First-principles data

r2SCAN+rVV10 predicts that OSn (P63mc, #186) has an atomic volume of 18.8 Å3/atom. Experiment gives OSn (P4/nmm) a volume of 17.48 Å³/atom (diffraction).

PBEsol predicts that Mg2ScCu (P4mm) has an atomic volume of 19.3 Å3/atom.